DFT results

half-Heusler MgCuSn, compare: mixture
functional: RPBE
E$_g$ (RPBE): 0.00 eV

cuprostibite (Cu$_2$Sb), compare: elements
functional: RPBE
E$_g$ (RPBE): 0.00 eV
expt.: band gap 0 eV (a metal, no gap)